At the HSE06 level, Cu2ZnSiSe2S2 (C2) shows a calculated E_gap of 2.07 eV.
According to r2SCAN, Y7MnAl24O48 (P1) has a calculated E_gap of 1.40 eV.
According to HSE06, LuTiO3Br (C2/m) has a calculated E_gap of 4.24 eV.
At the HSE06 level, Y3WO7 (C2221) shows a calculated E_gap of 1.34 eV.
According to r2SCAN, CeCuGe2 (Cmcm) has a calculated E_gap of 0.00 eV.
According to HSE06, alpha-bismuth monobromide has a calculated E_gap of 1.01 eV. In the lab, BiBr (C2/m) shows a band gap of 0.26 eV (4.2 K, scanning tunnelling spectroscopy away from step edges).
At the r2SCAN level, Ga3AlN4 (Pm) shows a calculated E_gap of 2.86 eV. Experimentally, Al0.25Ga0.75N (alloy, amorphous) has an optical gap of 4.1 eV (film, from transmission cutoff near 300 nm, UV-visible transmission).
At the r2SCANh level, SrEuMnO4 (I4mm) shows a calculated E_gap of 0.00 eV.
According to an optimally tuned hybrid with spin-orbit coupling, BaY2S4 (Pnma) has a calculated E_gap of 3.29 eV.
At the r2SCAN level, Ca3Pd2Pb2 (Pbcm) shows a calculated E_gap of 0.00 eV.
At the DD-r2SCANH with spin-orbit coupling level, CuCdGaS3 (Cm) shows a calculated E_gap of 1.52 eV.
According to HSE06, CdZn3Se4 (P-43m) has a calculated E_gap of 2.10 eV. In the lab, CdZn3Se4 (alloy, F-43m) shows a band gap of 2.46 eV (film, 15 K, photoluminescence).
According to HSE06, CuRh2O4 (I41/amd) has a calculated E_gap of 1.48 eV.
According to r2SCAN+rVV10, Zn2P2S6 (C2/m) has a calculated E_gap of 2.51 eV. Experimentally, it has a band gap of 3.3 eV (optical absorption).
According to G0W0 with spin-orbit coupling, magnesium tantalate (P42/mnm) has a calculated E_gap of 4.79 eV. In experiments on it, the band gap is 4.28 eV (absorption edge in optical transmission).
At the HSE06 level, AgGa15Bi8P8 (C2) shows a calculated E_gap of 0.00 eV.
According to r2SCAN, Rb2TiSi6O15 (Cc) has a calculated E_gap of 4.16 eV.
At the G0W0 with spin-orbit coupling level, RbSbClF3 (Pbca) shows a calculated E_gap of 7.34 eV.
According to HSE06, TbTaO4 (C2/c) (remark: 4f levels left out) has a calculated E_gap of 5.74 eV. When TbTaO4 (C2/c) is measured, the band gap is 4.0 eV (optical transmittance).
According to r2SCAN, half-Heusler MnNiSb (F-43m) has a calculated E_gap of 0.00 eV. Measurements on it find a band gap of 0 eV (C1_b half-Heusler, metallic, no gap).
At the HSE06 level, La24Al7TiO48 (Cm) shows a calculated E_gap of 1.99 eV.
According to r2SCAN, SrGa4 (I4/mmm) has a calculated E_gap of 0.00 eV.
At the r2SCAN+rVV10 level, Ag4TeSe5 (P-1) shows a calculated E_gap of 0.20 eV.
At the HSE06 level, CaIn2P2 (P63/mmc) shows a calculated E_gap of 1.16 eV.
At the r2SCAN0 level, Ca2BNF12 (R-3m) (ISPIN = 1) shows a calculated E_gap of 3.98 eV.
At the HSE06 level, Lu8PdGe3O20 (P1) shows a calculated E_gap of 2.24 eV.
According to HSE06, zircon-type LuCrO4 has a calculated E_gap of 2.17 eV.
According to HSE06, CdGaSbTe (R3m) has a calculated E_gap of 0.60 eV.
According to HSE06, Ba5(BO3)3F (Pnma) has a calculated E_gap of 5.68 eV. As measured, Ba5(BO3)3F (Pnma) has an optical gap of 5.42 eV (orthorhombic, Sr5(BO3)3F type, single crystal, 80 K, optical absorption).
According to r2SCAN, DyBi3O6 (R-3) (remark: 4f levels left out) has a calculated E_gap of 2.83 eV.
According to HSE06, Hg3Cd8MnTe12 (P1) has a calculated E_gap of 1.26 eV.
According to r2SCAN, Gd2O2(SeO4) (I-42m) has a calculated E_gap of 4.35 eV.